Computed values

According to SevenNet-l3i5 (machine-learned potential), Sn₃Si₇ (space group I4̄m2) (under uniaxial strain of +3% in the [110] direction) has a volume of 25 Å³/atom. According to r2SCAN meta-GGA, BaSrZnGa (space group R3m) has a volume of 37 Å³/atom. According to PET-MAD-S 1.6 (machine-learned potential), cubic Mg₂Si ((001)-plane biaxial strain: +1%) has a volume of 21 Å³/atom. Measurements on unstrained Mg2Si (Fm-3m) find a volume of 21.34 Å³/atom (diffraction). According to r2SCAN meta-GGA, ScRh₃C (space group Pm3̄m) has a volume of 14 Å³/atom. At the MS1 level, SnSiC (space group P3̄m1) shows a volume of 18 Å³/atom. At the vdW-DF-cx level, WRu2Zn (space group Fm-3m) shows a volume of 14 Å³/atom. According to HSE06 hybrid DFT, Hf₂GaSb₃ (space group P4̄m2) has a volume of 22 Å³/atom. At the GFN1-xTB (tight binding) level, In₂GaAlP₄ (space group Cm) ((100)-plane biaxial strain: -3.6%) shows a volume of 23 Å³/atom.